DFT results

formula  space group  experiment  method  atomic volume [Å3/atom]
GeAsSe  Pnna  volume 24.94 Å³/atom (diffraction)  HSE06+D3  24